{"compound": "lithium niobate-type MgTiO3", "system": "V_{O}", "method": "the study of a defect (r2SCAN, against HSE06's band edges)", "defect formation energy at mid-gap under the most favorable growth conditions [eV]": -0.33}
{"compound": "NiPt4", "space_group": "R-3m", "system": "(0001) surface, slab: large", "method": "r²SCAN", "r2SCAN E_ad(H2O) [eV]": -0.36}
{"compound": "Heusler TiMnCo2", "space_group": "Fm-3m", "method": "r²SCAN", "volume per atom [A^3/atom]": 12.5}
{"compound": "MgSc6C2O6", "space_group": "Fm-3m", "method": "r²SCAN", "density [g/cm^3]": 3.90, "decomposition energy ΔE_d (compound minus competing phases) [meV/atom]": 36, "atomisation energy per atom [eV atom⁻¹]": 6.67}
{"compound": "GaAl3P4", "space_group": "P21/c", "method": "r2SCAN+rVV10", "enthalpy of formation [eV atom⁻¹]": -0.62}
{"compound": "Mn3Fe9Si4", "space_group": "Amm2", "system": "(131)-oriented surface", "method": "r²SCAN", "γ_surf [J m-2]": 1.86}
{"compound": "TaW2Ga2B4", "space_group": "Immm", "method": "r²SCAN", "enthalpy of formation [eV atom⁻¹]": -0.34}
{"compound": "Pd8GeTe", "space_group": "P-4", "method": "r2SCAN+rVV10", "volume per atom [A^3/atom]": 16.0}
{"compound": "Gd3BiO3", "space_group": "C2/m", "method": "HSE", "calculated energy band gap [eV]": 0.82}
{"compound": "Ca7Ag24AuF48", "space_group": "Cmm2", "method": "HSE", "calculated energy band gap [eV]": 0.32}
{"compound": "TlSnNb2S4", "space_group": "P-6m2", "method": "r2SCAN+rVV10", "calculated energy band gap [eV]": 0.00}
{"compound": "MgTa2N4", "space_group": "Cmcm", "method": "r²SCAN", "enthalpy of formation [eV atom⁻¹]": -1.21}
{"compound": "Nb3N5", "space_group": "Cmcm", "system": "(110)-oriented surface", "method": "r²SCAN", "ionization potential [eV]": 5.78}
{"compound": "La6GaTe5", "space_group": "P-3m1", "system": "(01-14) surface", "method": "r²SCAN", "remark": "on (01−14), next to Ga and La", "DFT-r2SCAN energy of side-by-side H2 dissociation products [eV]": -1.32}
{"compound": "CuNb8Si2S16F6", "space_group": "P-3m1", "method": "vdW-DF3-opt2", "calculated energy band gap [eV]": 0.00}
{"compound": "KBaPt4", "space_group": "F-43m", "system": "interstitial H", "method": "r²SCAN", "change in total cell magnetisation on addition of one hydrogen atom [μB]": 0.00}
{"compound": "Y3O", "space_group": "R-3c", "method": "r2SCAN, with faces that a learned potential relaxed and DFT didn't", "E_f (5 nm NP, from slabs relaxed by MLIP, not DFT) [eV atom⁻¹]": -1.313}
{"compound": "In2Ta3S6", "space_group": "P-62m", "system": "(0001)-oriented surface", "method": "r2SCAN+rVV10", "γ_surf [J m-2]": 0.16}
{"compound": "CaCoZr2O6", "space_group": "R-3", "method": "r²SCAN", "enthalpy of formation [eV atom⁻¹]": -3.06}
{"compound": "RbSc3Hf2N6", "space_group": "P-3m1", "method": "r²SCAN", "density [g/cm^3]": 7.10, "decomposition energy ΔE_d (compound minus competing phases) [meV/atom]": 6, "atomisation energy per atom [eV atom⁻¹]": 6.39}
{"compound": "CaTiO3", "space_group": "R3c", "method": "r²SCAN", "volume per atom [A^3/atom]": 11.3, "experiment": "CaTiO3 (Pnma): volume = 11.17 Å³/atom (298 K, diffraction)"}
{"compound": "Mn2Al2Si", "space_group": "P4/nmm", "method": "r²SCAN", "shear modulus [GPa]": 82, "Young's modulus [GPa]": 203}
{"compound": "Fe8Ga", "space_group": "C2/m", "system": "(110)-oriented surface", "method": "r²SCAN", "workfunction [eV]": 4.40}
{"compound": "CuGaSi2P4", "space_group": "I-4", "method": "HISS", "HISS-predicted energy gap [eV]": 1.92, "calculated E_g^dir − E_g (HISS) [eV]": 0.00}